Computed values

Compound; Space group; Case; Theory; Remark; Result; measured
RuAgCo; P3m1, No. 156; -; PBEsol+DMFT; -; "largest paramagnetic-state d-shell local moment at long times 1.536 Bohr magnetons; maximum instantaneous local moment of a d shell 1.832 Bohr magnetons; mass enhancement m*/m 3.250"; -
Pb7SnSe8; Fm-3m; -0.5% biaxial strain in the (001) plane; PBEsol; -; atomic volume 27.8 A^3/atom; -
CdNbF6; Fm-3m; on the lattice of PbNbF6; LDA; doubtful: the average over energy may be far from the value at the Fermi level itself, and can even change the other way; density of states within about 0.2 eV of the Fermi energy 0.567 states/eV per atom; -
CoCu₅Pd₃; Imm2, No. 44; under 10 GPa; LDA; -; "density of states within about 0.2 eV of the Fermi energy 0.920 states/eV per atom; spin polarisation in the vicinity of the Fermi level -65.98 %; largest on-site spin moment 1.636 Bohr magnetons"; -
ScTiNi4Al2; P-6m2; -; SevenNet-l3i5 (machine-learned potential); -; atomic volume 13.9 A^3/atom; -
NbAl6; C2/m; -0.8% uniaxial strain along [001]; r²SCAN; -; "density of states within about 0.2 eV of the Fermi energy 0.461 states/eV per atom; strain energy 0.645 meV per atom; uniaxial stress (tension positive) -1.428 GPa"; -
C15 PuAl₂; -; -; rev-vdW-DF2; not the ground state; net spin moment 1.81 μ_B/atom; -
SrInAlS₄; P4/nbm, No. 125; -; HSE06; -; enthalpy of formation -1.42 eV per atom; -
TiHf₂NbO₈; C222, No. 21; -; HSE06; -; net spin moment 0.08 μ_B/atom; -
UAsTe; P4/nmm, No. 129; -; PBEsol; -; net spin moment 0.76 μ_B/atom; UAsTe (I4/mmm): saturation moment per atom = 0.43 μB (magnetization)
PbH₄; C2/c, No. 15; -; DD-r2SCANH; -; calculated min. direct gap 6.808 eV; -
Li2InNiF8; Cmmm; -; LDA+U; -; net spin moment 0.25 μ_B/atom; -
CdAlBr₅; Immm, No. 71; -; HSE06; -; enthalpy of formation -0.94 eV per atom; -
hexagonal lanthana; P3̄m1, No. 164; [112̄0] axis strained by +2%, remaining dimensions unchanged; PET-OMat-S (machine-learned potential); -; "strain energy 3.822 meV per atom; uniaxial stress (tension positive) 3.632 GPa"; -
RbUO3Cl; P21/m; -; PBEsol; -; "wavenumber of the lowest-lying optical phonon at the Brillouin zone centre (negative if imaginary) 37.23 cm⁻¹; direction-averaged optical dielectric constant 3.637; orientationally averaged refractive index in the long-wavelength limit 1.907"; -
Y₂Co₂In; P4/mbm, No. 127; -; PET-OMat-S (machine-learned potential); -; bulk modulus 77 GPa; -